DFT results

[r2SCAN] RbNa2P (Pmmn): r2SCAN electronic dielectric constant = 6.07
[r2SCAN] beryllium telluride BeTe (#216): volume = 22.6 Å³ per atom
[r2SCAN] hafnium rhenium oxide Hf₁₅ReO₃₂ (#1): calculated density = 10.45 g/cm³, formation energy with respect to competing phases = 52 meV per atom, E_coh = 7.65 eV/atom
[the study of doping limits (r²SCAN, against HSE06's band edges)] olivine-type Mg₂SnS₄: n-type doping limit below the CBM = 0.547 eV, p-type pinning energy relative to the VBM = 0.95 eV
[r2SCAN] CeThCN (#123) (remark: the magnetic order is undecided): site magnetic moment (max.) = 0.58 Bohr magnetons, magnetization = 0.00 T, spin polarization ratio at the Fermi energy (absolute value) = 0.00 %, energy gain of the FM state over the most stable alternative spin configuration = -3 meV per magnetic atom
[the study of a defect (r²SCAN, against HSE06's band edges)] zinc-blende GaAs (F-43m), Na on Ga's site: ΔH_f of the defect at E_F = E_VBM + E_g/2 in its most favorable growth limit = 2.19 eV
[PBEsol] BeGa2S4 (I-42m): calculated density = 3.48 g/cm³, formation energy with respect to competing phases = -17 meV per atom
[r²SCAN+rVV10] NaMnAsO₄ (#62): volume = 12.5 Å³ per atom; vs observed: volume = 12.76 Å³/atom (diffraction)
[r2SCAN] lanthanum vanadium tungsten oxide La₈V₇WO₃₂ (#1), (111) surface: specific surface energy = 0.55 J/m2
[r²SCAN for the defects, against the other code's G0W0 band edges] Ruddlesden-Popper Ca₃Ti₂O₇: p-type doping limit above the G0W0 VBM = 1.72 eV, depth of the n-type pinning level below the G₀W₀ quasiparticle CBM = -0.67 eV
[r²SCAN+rVV10] RbNb6Se8 (P-3): calculated density = 6.79 g/cm³, formation energy with respect to competing phases = -55 meV per atom, E_coh = 5.31 eV/atom, electronic DOS g(E_F) = 0.15 per eV per atom
[r2SCAN] potassium mercury oxide K₂HgO₂ (#139), (110) surface: valence band maximum below the vacuum level = 4.28 eV